According to DFT (PBEsol), RuTl2Cl2Br4 (space group C2/m, #12) has a volume of 27.0 Å³ per atom. At the r2SCAN meta-GGA level, RhPtCa2Si2 (space group P21/m, #11) shows a volume of 19.8 Å³ per atom. At the DFT (PBEsol) level, CoTaGe2 (space group P4/nmm, #129) shows a volume of 14.3 Å³ per atom. At the PET-OMat-S (machine-learned potential) level, EuAg2Si2 (space group I4/mmm) (+0.8% biaxial strain in the (110) plane) shows a volume of 19.9 Å³ per atom. When unstrained EuAg2Si2 (I4/mmm) is measured, the volume is 19.37 Å³/atom (diffraction). According to DFT (PBEsol), Pd4MgSr2Sb3 (space group P-4m2, #115) (+1.2% biaxial strain in the (100) plane) has a volume of 22.6 Å³ per atom. According to HSE06 hybrid DFT, Zn3PbSe3Te (space group Pmm2, #25) has a volume of 28.2 Å³ per atom. At the BLYP level, Ga4InP2N2Sb (space group Cm, #8) (at 2.5 GPa) shows a volume of 20.0 Å³ per atom. At the SevenNet-l3i5 (machine-learned potential) level, Ag3Ca4Ge (space group R-3m, #166) shows a volume of 25.4 Å³ per atom. At the r2SCAN meta-GGA level, Co3CrSc2 (space group R-3m, #166) shows a volume of 13.4 Å³ per atom. According to r2SCAN+D3(BJ), InCs2H4F (space group P4/mmm, #123) has a volume of 22.4 Å³ per atom. At the PET-MAD-S 1.6+D3(BJ) (machine-learned potential) level, GeH4 (space group I-43m, #217) (at 1 GPa) shows a volume of 12.7 Å³ per atom. At the MACE-MPA-0 (machine-learned potential) level, CuAg2PS4 (space group Aem2, #39) shows a volume of 20.5 Å³ per atom. According to DFT (PBEsol), V3CuO8 (space group C2/m, #12) (-0.5% biaxial strain in the (010) plane) (remark: doubtful) has a volume of 12.4 Å³ per atom. At the PET-OMat-S+D3(BJ) (machine-learned potential) level, C4H3F2N (space group Pbca) (at 3 GPa) shows a volume of 9.1 Å³ per atom. In the lab, C4H3F2N (Pbca) at ambient pressure shows a volume of 10.40 Å³/atom (120 K, diffraction). According to r2SCAN meta-GGA, Sc2MgSiSe6 (space group R-3, #148) has a volume of 22.8 Å³ per atom. At the DFT (PBEsol) level, AlCr (space group Fd-3m, #227) (+3% biaxial strain in the (110) plane) shows a volume of 13.1 Å³ per atom. According to DFT (PBEsol), BiTiSr2O6 (space group R-3, #148) has a volume of 13.6 Å³ per atom. At the DFT (PBEsol) level, Rh2Cu2WTi (space group Imm2, #44) shows a volume of 13.7 Å³ per atom. According to r2SCAN meta-GGA, BiSc4Se3 (space group Fmmm, #69) has a volume of 22.2 Å³ per atom. At the r2SCAN meta-GGA level, MgCN2 (space group P63/mmc, #194) shows a volume of 10.8 Å³ per atom. At the DFT (PBEsol) level, In2Y4O (space group P21/m, #11) (-1% biaxial strain in the (001) plane) shows a volume of 25.1 Å³ per atom. According to r2SCAN meta-GGA, Al3AgCd4 (space group P4/mmm, #123) has a volume of 19.2 Å³ per atom. At the r2SCAN+rVV10 level, infinite-layer CuSrO2 (space group P4/mmm, #123) (at 8 GPa) shows a volume of 12.3 Å³ per atom. According to r2SCAN meta-GGA, GaS (space group P63/mmc, #194) (started as NiAs type) has a volume of 17.9 Å³ per atom.